First-principles data

According to GGA-PBEsol, PbFBr (P4/nmm, no. 129) (same cell size and shape as PbFCl) (remark: without LO-TO splitting) has a highest zone-center phonon frequency of 283 cm⁻¹.

According to r²SCAN, diamond cubic Si (Fd-3m) (remark: without LO-TO splitting) has a highest zone-center phonon frequency of 518 cm⁻¹. Experiment gives it a highest zone-centre phonon of 520 cm⁻¹ (diamond cubic, single crystal, micro-Raman).